Computed values

- trigonal GeSb4S7 (P-3m1), under biaxial strain of +1.5% in the (0001) plane: rev-vdW-DF2 (remark: doubtful: the gap is so narrow that the bands may be inverted) m_h* (harmonic average over directions) 0.330 m₀
- triclinic Y4N2STeSe (P1): r²SCAN volume per atom 23 Å³ per atom
- tetragonal Pd2Ag (I4/mmm): r²SCAN DOS within ~0.2 eV of E_F 0.993 states/eV per atom, average electron speed at the Fermi level 3.424 10⁵ m/s, G_Hill 50.99 GPa, modulus of elasticity (Hill average) 137.9 GPa, elastic stiffness c11 246.0 GPa, elastic stiffness c12 86.41 GPa
- Cd5ZnS5Te (P3m1): MACE-MPA-0 (machine-learned potential) elastic stiffness c44 12.74 GPa, Poisson's ratio (Hill) 0.360, longitudinal sound speed in the polycrystalline material 3.735 km/s, polycrystalline transverse sound velocity 1.746 km/s, θ_D from elastic constants 195.6 K
- tetragonal Sc5Bi4S (I4/mmm), in the unit cell of Sc5Sb4S: PET-OMat-S (machine-learned potential) G_Hill 33.36 GPa, modulus of elasticity (Hill average) 87.47 GPa, elastic stiffness c11 111.8 GPa, elastic stiffness c12 77.83 GPa, elastic stiffness c13 34.73 GPa, elastic stiffness c33 177.4 GPa
- monoclinic CsK2Cu3C6 (C2/m): MACE-MPA-0 (machine-learned potential) bulk elastic modulus 36 GPa
- rhombohedral Mg2LaSbO6 (R3): LAK m_h* (harmonic average over directions) 2.547 m₀
- TaSnSe2 (P63/mmc): GGA-PBEsol lowest optical phonon frequency at Γ (imaginary shown as negative) 12.43 cm^-1
- Sn2Te3 (R-3m), +3.6% biaxial strain in the (0001) plane: TM DOS within ~0.2 eV of E_F 0.515 states/eV per atom
- Mo3S4 (R-3): GGA-PBEsol volume per atom 19 Å³ per atom [expt.: volume 18.99 Å³/atom (diffraction)]
- rhombohedral Ag6AsPS6 (R3): GGA-PBEsol volume per atom 20 Å³ per atom
- orthorhombic Li3Ag2Cu (Amm2), under biaxial strain of -3% in the (001) plane: GGA-PBEsol (remark: doubtful) total energy per atom referenced to zero strain 8.201 meV per atom